NaNdGa4Se8 (Fddd): theory against experiment

### Volume
| source | value | notes |
|---|---|---|
| r²SCAN+rVV10 | 25.1 Å³/atom | calculated |
| expt. | 25.09 Å³/atom | 293 K, diffraction |